Computed values

Within PBE, Bi1 Fe2 O6 Ru1 in R3 (pressurized to 3 GPa) is found to have a V/N of 12 A^3/atom.
Within MACE-MPA-0 (machine-learned potential), Al1 Co4 Cu1 Se8 in F-43m is found to have a V/N of 19 A^3/atom.
When SnO2 (P42/mnm) is measured, the volume is 11.91 Å³/atom (diffraction). Within r²SCAN+SOC, tin dioxide (SnO2) in P42/nmc is found to have a V/N of 11 A^3/atom.
Within PBEsol, C2 Cd1 Mn1 O6 in R-3 is found to have a V/N of 11 A^3/atom.
MoZn3 in Pm-3m was studied in SevenNet-l3i5 (machine-learned potential), where its V/N equals 15 A^3/atom.
In the lab, Cu1 Li2 P1 (P-3m1) shows a volume of 13.68 Å³/atom (diffraction). Cu1 Li2 P1 in Fm-3m was studied in PBEsol, where its V/N equals 12 A^3/atom.
Within PBEsol, Al2 As1 Ga1 Sb2 in P3m1 ((0001) plane strained biaxially by -2.25%) is found to have a V/N of 26 A^3/atom.
Measurements on VO2 (P42/mnm) find a volume of 9.77 Å³/atom (diffraction). tetragonal rutile vanadium dioxide was studied in PET-OMat-S (machine-learned potential) (remark: doubtful: it relaxed to a cell whose proportions differ from the given one's by over 8%), where its V/N equals 10 A^3/atom.
Within PBE+D3(BJ), ordered WS0.25Se1.75 in Pm ((001) plane strained biaxially by +0.5%) is found to have a V/N of 20 A^3/atom.
Experimentally, unstrained C (P63/mmc) has a volume of 8.82 Å³/atom (diffraction). 2H graphite (carbon) ((0001) plane strained biaxially by -0.8%) was studied in rev-vdW-DF2, where its V/N equals 9 A^3/atom.
Within PET-OMat-S (machine-learned potential), ordered TiCoGe0.5Si0.5 in P-6 ([0001] axis strained uniaxially by +1.5%) is found to have a V/N of 13 A^3/atom.
O5 Ti1 W1 in Amm2 was studied in r2SCAN, where its V/N equals 13 A^3/atom.
Hf1 S6 Sn2 in C2/m (pressurized to 3 GPa) was studied in PBE+D3(BJ), where its V/N equals 21 A^3/atom.
In5AlN6 in Cm was studied in MACE-MPA-0 (machine-learned potential), where its V/N equals 15 A^3/atom.
BaNi2P2 in I4/mmm was studied in PET-OMat-S (machine-learned potential), where its V/N equals 19 A^3/atom.
Measurements on MgAu (Pm-3m) at ambient pressure find a volume of 17.48 Å³/atom (diffraction). B2 MgAu in Pm-3m (at 12 GPa) was studied in LAK, where its V/N equals 16 A^3/atom.
Within MACE-MPA-0 (machine-learned potential), Ta2N in P-31m is found to have a V/N of 14 A^3/atom.
Measurements on unstrained BaZrO3 (Pm-3m) find a volume of 14.73 Å³/atom (diffraction). cubic BaZrO3 in Pm-3m (-1.2% uniaxial strain along [001]) was studied in MACE-MPA-0 (machine-learned potential), where its V/N equals 15 A^3/atom.
Experimentally, Sn (Fd-3m) at ambient pressure has a volume of 34.19 Å³/atom (diffraction). Within GFN1-xTB (tight binding), Sn in Fd-3m (at 8 GPa) is found to have a V/N of 31 A^3/atom.
Measurements on La1 Pd5 (P6/mmm) find a volume of 17.97 Å³/atom (diffraction). Within r2SCAN, La1 Pd5 in P6/mmm is found to have a V/N of 18 A^3/atom.
Within LDA, Sb2O4Se in C2/m (at 6 GPa) is found to have a V/N of 20 A^3/atom.
Within rev-vdW-DF2, WHfS4 in P-6m2 is found to have a V/N of 20 A^3/atom.
In experiments on ZnO (P63mc), the volume is 11.90 Å³/atom (293 K, diffraction). Within PBE+D3(BJ), ZnO in P6422 is found to have a V/N of 11 A^3/atom.
Mo2Pt4NiSi5 in Pm (-2% uniaxial strain along [001]) was studied in PET-OMat-S (machine-learned potential), where its V/N equals 15 A^3/atom.